Q: What does r2SCAN+rVV10 give for CeSe2I2 (space group C2/m)?
A: The calculated least direct gap is 0.74 eV and the calculated band gap with spin-orbit coupling is 0.63 eV.

Q: What does GW (G₀W₀@r2SCAN) give for cesium zirconate (space group Cmcm)?
A: The calculated least direct gap is 6.19 eV, the quasiparticle weight at valence top is 0.76, the quasiparticle weight at conduction bottom is 0.85, the calculated band gap with spin-orbit coupling is 6.15 eV and the calculated least direct gap with spin-orbit coupling is 6.18 eV.

Q: What does HSE06 give for Ba<sub>3</sub>MoO<sub>9</sub>Yb<sub>2</sub> (space group P-3m1)?
A: The calculated least direct gap is 3.06 eV.

Task: estimate the HSE06 result for O<sub>8</sub>RbTaV<sub>2</sub> (space group Pnma).
Answer: calculated least direct gap 4.34 eV, calculated band gap with spin-orbit coupling 4.32 eV and calculated least direct gap with spin-orbit coupling 4.33 eV

Q: What does HSE06 give for K<sub>2</sub>Np<sub>3</sub>S<sub>8</sub>Sn (space group R3m)?
A: The calculated least direct gap is 1.98 eV.

Task: estimate the HSE06 result for Rh2S3 (space group Pbcn).
Answer: calculated least direct gap 1.15 eV and calculated band gap with spin-orbit coupling 1.14 eV
When it is measured, the band gap is 0.8 eV (300 K, thermal activation).

Task: estimate the HSE06 result for C14H10BrNS (space group P-1).
Answer: calculated least direct gap 4.23 eV and calculated band gap with spin-orbit coupling 4.22 eV

Task: estimate the HSE06 result for AlO<sub>4</sub>Ru (space group P2<sub>1</sub>/c).
Answer: calculated least direct gap 1.85 eV

Q: What does HSE06 give for O<sub>15</sub>P<sub>5</sub>V (space group P2<sub>1</sub>/m)?
A: The calculated least direct gap is 1.75 eV.

Q: What does HSE06 give for Ba<sub>3</sub>Ca<sub>2</sub>S<sub>6</sub>Sr (space group C2/m)?
A: The calculated least direct gap is 3.49 eV and the calculated band gap with spin-orbit coupling is 3.06 eV.

Task: estimate the HSE06 result for Np<sub>4</sub>O<sub>12</sub>Sr (space group C2/m).
Answer: calculated least direct gap 2.03 eV

Q: What does HSE06 give for CaFe2SnO6 (space group R3)?
A: The calculated least direct gap is 3.73 eV and the calculated band gap with spin-orbit coupling is 3.57 eV.

Q: What does HSE06 give for Ba<sub>2</sub>OS (space group Pnma)?
A: The calculated least direct gap is 3.29 eV and the calculated band gap with spin-orbit coupling is 3.28 eV.

Task: estimate the r2SCAN+U result for Li3FeRhO5 (space group P-1).
Answer: calculated least direct gap 0.46 eV

Q: What does HSE06 give for BiCa<sub>2</sub>O<sub>6</sub>Ta (space group Cmc2<sub>1</sub>)?
A: The calculated least direct gap is 4.37 eV, the calculated band gap with spin-orbit coupling is 3.93 eV and the calculated least direct gap with spin-orbit coupling is 3.95 eV.

Q: What does HSE06 give for BaCdB2O5 (space group C2)?
A: The calculated least direct gap is 4.91 eV and the calculated band gap with spin-orbit coupling is 4.53 eV.

Q: What does HSE06 give for Br<sub>2</sub>F<sub>4</sub>TcTl<sub>2</sub> (space group C2/m)?
A: The calculated least direct gap is 3.10 eV.

Task: estimate the HSE06 result for AgSnVO5 (space group C2/c).
Answer: calculated least direct gap 2.91 eV, calculated band gap with spin-orbit coupling 2.77 eV and calculated least direct gap with spin-orbit coupling 2.85 eV

Q: What does r2SCAN+U give for F<sub>6</sub>Sn<sub>2</sub>V (space group P-3m1)?
A: The calculated least direct gap is 1.44 eV and the calculated band gap with spin-orbit coupling is 1.41 eV.

Q: What does HSE06 give for F<sub>8</sub>Rb<sub>2</sub>Sn (space group C2/m)?
A: The calculated least direct gap is 6.07 eV, the calculated band gap with spin-orbit coupling is 6.05 eV and the calculated least direct gap with spin-orbit coupling is 6.06 eV.

Task: estimate the HSE06 result for CdHCl (space group P21/c).
Answer: calculated least direct gap 2.66 eV and calculated band gap with spin-orbit coupling 2.48 eV

Task: estimate the r2SCAN result for AcLa<sub>4</sub>N<sub>5</sub> (space group Immm).
Answer: calculated least direct gap 0.08 eV and calculated band gap with spin-orbit coupling 0.00 eV

Task: estimate the HSE06 result for O<sub>5</sub>ScTi<sub>2</sub> (space group Cc).
Answer: calculated least direct gap 1.54 eV

Task: estimate the HSE06 result for Cl<sub>6</sub>Na<sub>2</sub>Te (space group R-3).
Answer: calculated least direct gap 3.86 eV, calculated band gap with spin-orbit coupling 3.49 eV and calculated least direct gap with spin-orbit coupling 3.62 eV

Task: estimate the HSE06 result for SiH4Te (space group Amm2).
Answer: calculated least direct gap 3.28 eV, calculated band gap with spin-orbit coupling 3.22 eV and calculated least direct gap with spin-orbit coupling 3.24 eV

Q: What does HSE06 give for Al2CrS4 (space group Imma)?
A: The calculated least direct gap is 0.64 eV.

Task: estimate the HSE06 result for Ba<sub>2</sub>O<sub>6</sub>PuRu (space group Fm-3m).
Answer: calculated least direct gap 1.34 eV

Task: estimate the r2SCAN+rVV10 result for Cs3Tm2BiSe6 (space group C2/m) (remark: 4f levels left out).
Answer: calculated least direct gap 2.96 eV

Q: What does HSE06 give for jeppeite (potassium hexatitanate)?
A: The calculated least direct gap is 4.56 eV and the calculated band gap with spin-orbit coupling is 4.50 eV.
Experiment gives it a band gap of 3.5 eV (powder).

Q: What does HSE06 give for Si2As2O7 (space group P-1)?
A: The calculated least direct gap is 6.02 eV and the calculated band gap with spin-orbit coupling is 6.01 eV.

Q: What does HSE06 give for K2SrThTe4 (space group P2/m)?
A: The calculated least direct gap is 1.95 eV, the calculated band gap with spin-orbit coupling is 1.74 eV and the calculated least direct gap with spin-orbit coupling is 1.74 eV.

Q: What does r2SCAN+rVV10 give for IRb<sub>3</sub>S (space group Pnma)?
A: The calculated least direct gap is 2.14 eV and the calculated band gap with spin-orbit coupling is 2.14 eV.